Calculated properties

crystal & space group & case & experiment & method & remark & RI & double refraction \\
\hline
brown phase BaNd2CuO5 & - & after r2SCAN+rVV10 structural relaxation & - & DFT-HSE06 & on the structure from r²SCAN+rVV10, of the electrons alone, at long wavelengths & 2.11 & 0.0228 \\
tetragonal NbTbBa$_{2}$O$_{6}$ & I4/m & - & - & DFT-r2SCAN & of the electrons alone, at long wavelengths & 2.11 & 0.0136 \\
rock-salt sodium iodide & - & - & refractive index 1.774 (cubic, at 589 nm) & r²SCANh & of the electrons alone, at long wavelengths & 1.76 & 0.000 \\
monoclinic magnesium thiogallate & C2/c & at the r²SCAN equilibrium geometry & - & DFT-HSE06 & on the structure from r²SCAN, of the electrons alone, at long wavelengths & 2.24 & 0.0758 \\
hardystonite (ZnCa$_{2}$Si$_{2}$O$_{7}$) & - & - & refractive index 1.6618 (at 589 nm, least principal value) & DFT-r2SCAN & of the electrons alone, at long wavelengths & 1.69 & 0.00890 \\
orthorhombic strontium azide & Fddd & - & - & DFT-PBEsol & of the electrons alone, at long wavelengths & 1.74 & 0.402 \\
calcite CaCO3 & R-3c & - & refractive index 1.63 (average, white pigment), size of the birefringence 0.169 (calcite, single crystal, representative value for natural mineral) & r²SCANh & of the electrons alone, at long wavelengths & 1.60 & 0.161 \\
orthorhombic antimony selenide & Pnma & crystal structure from r2SCAN with D4 dispersion & refractive index 4.939 (at 800 nm, crystalline state, ellipsometry) & DFT-r2SCAN & of the electrons alone, at long wavelengths & 3.81 & 1.12 \\
cubic Ti$_{4}$CdCu$_{3}$O$_{12}$ & Im-3 & - & - & DFT-PBEsol & of the electrons alone, at long wavelengths & 3.44 & 0.000 \\
spinel cobalt chromite & Fd-3m & crystal structure from r2SCAN with D4 dispersion & - & DFT-HSE06 & on the structure from r²SCAN+D4, of the electrons alone, at long wavelengths & 2.18 & 0.000 \\
MnWO4 & P2/c & - & refractive index 2.22 (huebnerite, at 589 nm), size of the birefringence 0.13 (hübnerite, single crystal, at 589 nm) & DFT (LDA) & of the electrons alone, at long wavelengths & 3.78 & 0.651 \\
rock-salt strontium selenide & Fm-3m & - & refractive index 2.22 (at 589 nm) & DFT-PBE & of the electrons alone, at long wavelengths & 2.27 & 0.000 \\
cubic ZrTe$_{3}$O$_{8}$ & Ia-3 & - & - & BLYP & of the electrons alone, at long wavelengths & 2.10 & 0.000 \\
γ'-MoBi$_{2}$O$_{6}$ & - & based on the r²SCAN-rVV10 crystal structure & - & DFT-r2SCAN & of the electrons alone, at long wavelengths & 2.29 & 0.0306 \\
perovskite potassium zinc fluoride & Pm-3m & - & refractive index 1.53 (at 589 nm) & revPBE & of the electrons alone, at long wavelengths & 1.53 & 0.000 \\
anglesite (PbSO4) & Pnma & - & refractive index 1.88 (anglesite, at 589 nm, birefringent), size of the birefringence 0.017 (anglesite, single crystal, at 589 nm) & B3LYP & of the electrons alone, at long wavelengths & 1.79 & 0.0253 \\
orthorhombic lithium gallate & Pna2$_{1}$ & - & refractive index 1.7835 (single crystal, at 470 nm, middle principal value) & DFT-PBE & of the electrons alone, at long wavelengths & 1.83 & 0.0379 \\
wurtzite aluminum nitride & P6$_{3}$mc & - & refractive index 2.19 (at 589 nm) & DFT-HSE06 & of the electrons alone, at long wavelengths & 2.04 & 0.0436 \\
α-alumina & R-3c & - & refractive index 1.76 (sapphire, birefringent), size of the birefringence 0.008 (corundum, single crystal, visible) & DFT-PBE & of the electrons alone, at long wavelengths & 1.81 & 0.00938 \\
NiTa2O6 & P42/mnm & on the r2SCAN+rVV10 structure & - & DFT-HSE06 & on the structure from r²SCAN+rVV10, of the electrons alone, at long wavelengths & 2.19 & 0.103 \\
zinc-blende GaP & F-43m & - & refractive index 3.37 (sphalerite) & r²SCAN0 & of the electrons alone, at long wavelengths & 2.90 & 0.000 \\
tetragonal scheelite bismuth vanadate & I4$_{1}$/a & - & BiVO4 (phase not stated): refractive index 2.45 (single crystal, at 670 nm, mean refractive index) & DFT (LDA) & of the electrons alone, at long wavelengths & 2.71 & 0.231 \\
MnNb2O6 & Pbcn & - & - & PBE+U & of the electrons alone, at long wavelengths & 2.32 & 0.143 \\
2H-molybdenum diselenide & - & based on the r²SCAN-rVV10 crystal structure & refractive index 3.26 (2H, at 400 nm, Kramers-Kronig reflectivity), size of the birefringence 1.44 (layered, uniaxial, at 1550 nm, optically negative, spectroscopic ellipsometry) & DFT-r2SCAN & of the electrons alone, at long wavelengths & 3.59 & 1.40 \\